DFT results

Task: estimate the DFT-PBEsol result for Mo4Se7S (Cm) (remark: doubtful).
Answer: CBM effective mass 0.51 m0

Task: estimate the DFT (r2SCAN) result for In2TeSe (P3m1) (remark: doubtful: it includes the strain energy of another functional's geometry).
Answer: formation energy -0.56 eV per atom

Task: estimate the HSE06@PBE result for Na2ZnSiO4 (Pc) (-1.2% biaxial strain in the (001) plane).
Answer: computed lowest direct band-gap energy E_dir 5.408 eV

When SrHfO3 (cubic perovskite, Pm-3m) is measured, the band gap is 6.1 eV.
Q: What does HSE03 give for SrHfO3 (Amm2)?
A: The computed Eg is 4.98 eV.

Q: What does DFT-PBEsol give for spinel trihafnium tetranitride (remark: without LO-TO splitting)?
A: The highest Γ-point phonon frequency is 813 cm^-1.

Task: estimate the MACE-MPA-0 (machine-learned potential) result for Pt2IrNiSi4 (Pm).
Answer: formation energy -0.66 eV per atom

When CaF2 (Fm-3m) is measured, the smallest direct gap is 12.1 eV (far-UV reflectance).
Task: estimate the PW91 result for CaF2 (Pmc21).
Answer: computed lowest direct band-gap energy E_dir 6.704 eV

Q: What does SevenNet-l3i5 (machine-learned potential) give for GeTiO4 (P312) (+0.5% biaxial strain in the (0001) plane)?
A: The cell volume per atom is 22.5 Å³/atom.

Task: estimate the SevenNet-0 (machine-learned potential) result for HfTaCrN3 (Imm2).
Answer: Hill-averaged shear modulus GH 31.81 GPa, VRH Young's modulus 91.83 GPa, Poisson's ratio (Hill) 0.444, longitudinal wave speed cL in a polycrystal 5.159 km s⁻¹, speed of sound (shear waves, polycrystal) 1.642 km s⁻¹ and Debye temperature from elastic constants 253.1 K

Q: What does DFT (LDA) give for ZrGeTe (P4/nmm) (remark: without LO-TO splitting)?
A: The highest Γ-point phonon frequency is 243 cm^-1.

Q: What does PBE+D3 give for Si2GeO6 (C222)?
A: The cell volume per atom is 14.8 Å³/atom.

Q: What does DFT-PBEsol give for SnSi3O8 (P3) (-1.5% biaxial strain in the (0001) plane)?
A: The lattice parameter along the a axis is 5.122 Å, the lattice parameter c is 9.066 Å, the crystal density is 2.668 g/cm³, the average nearest-neighbor distance is 1.643 Å, the minimum distance from O to its nearest neighbors is 1.609 Å and the maximum distance from O to its first-shell neighbors is 1.631 Å.

Task: estimate the DFT-PBE result for GaAlO3 (R32) (at 5 gigapascals).
Answer: relative change in volume ΔV/V0 -2.206 %

Q: What does DFT (LDA) give for GeSc2Se2Te2 (Imm2)?
A: The formation energy is -1.02 eV per atom.

Q: What does PET-OMAD-S (machine-learned potential) give for a sheet of WMo2S6 (+1.2% biaxial strain in its plane)?
A: The strain energy is 4.275 meV atom⁻¹ and the avg. in-plane σ2D (tension > 0) is 1.964 N/m.

As measured, Fe3O4 (Fd-3m) has a saturation moment per atom of 0.57 μB (magnetite, approximate value).
Task: estimate the PW91 result for magnetite (triiron tetraoxide).
Answer: net spin moment 0.57 Bohr magnetons per atom

Q: What does DFT-PBE give for YGaAlN3 (P21)?
A: The formation energy is -1.11 eV per atom.

Task: estimate the SevenNet-0+D3(BJ) (machine-learned potential) result for Li4SrTe2Br2 (P4/mmm).
Answer: cell volume per atom 27.5 Å³/atom

Q: What does PET-OMat-S (machine-learned potential) give for W2V5N7 (P-6m2) (remark: without LO-TO splitting)?
A: The highest Γ-point phonon frequency is 638 cm^-1.

Q: What does DFT-PBEsol give for Ga2AlN3 (P3m1)?
A: The cell volume per atom is 11.1 Å³/atom.

Q: What does PET-MAD-S 1.6 (machine-learned potential) give for Ta4CN (P-3)?
A: The Hill-averaged shear modulus GH is 128.8 GPa, the VRH Young's modulus is 330.1 GPa, the total energy with respect to the P312-ordered phase is -11.91 meV atom⁻¹, the Poisson's ratio (Hill) is 0.281, the longitudinal wave speed cL in a polycrystal is 5.255 km s⁻¹ and the speed of sound (shear waves, polycrystal) is 2.899 km s⁻¹.

Q: What does DFT-PBE give for La2Au4AgPb (R-3m) ((10-10)-plane biaxial strain: -3%)?
A: The mean density of states in a window of roughly ±0.2 eV centred on EF is 0.474 states/eV per atom, the strain energy is 7.331 meV atom⁻¹ and the mean in-plane stress σ∥ (positive = tensile) is -1.629 GPa.

Q: What does PBE+D3(BJ) give for InGa5Se4S2 (Cm) ((100)-plane biaxial strain: +3.6%)?
A: The maximum distance from In to its first-shell neighbors is 2.639 Å and the εzz (z normal to the (100) plane) is -4.656 %.

Q: What does MACE-MPA-0 (machine-learned potential) give for InAgTi2O6 (I-42m)?
A: The cell volume per atom is 11.4 Å³/atom.

Q: What does LAK give for In5PS4Cl2 (Amm2)?
A: The cell volume per atom is 31.5 Å³/atom.

Q: What does PET-OMat-S (machine-learned potential) give for ScInN2 (Amm2)?
A: The cell volume per atom is 12.3 Å³/atom.

Experiment gives InN (F-43m) a highest zone-centre phonon of 457 cm⁻¹ (film, Raman scattering).
Q: What does CHGNet 0.3.0 (machine-learned potential) give for InN (Pa-3) (remark: without LO-TO splitting)?
A: The highest Γ-point phonon frequency is 460 cm^-1.

Q: What does DFT-PBE give for ScGaN2 (P4/mmm) ((001)-plane biaxial strain: +4.5%)?
A: The cell volume per atom is 11.4 Å³/atom.

Task: estimate the SevenNet-l3i5+D3(BJ) (machine-learned potential) result for Mg2PBr (R3m).
Answer: cell volume per atom 26.0 Å³/atom

Task: estimate the r2SCAN+D3(BJ) result for NbWMo2S8 (Imm2).
Answer: mean density of states in a window of roughly ±0.4 eV centred on EF 0.211 states/eV per atom

Q: What does DFT (LDA) give for Cu4C2N3F3 (P-62m)?
A: The formation energy is 0.14 eV per atom.

As measured, unstrained HfTe5 (Cmcm) has a band gap of 0.03 eV (single crystal, Arrhenius fit of resistivity).
Q: What does HSEsol give for hafnium pentatelluride (Cmcm) ((010)-plane biaxial strain: +2%) (remark: doubtful: the step to a band edge, which was taken from another method's bands, may not hold here)?
A: The computed Eg is 0.00 eV.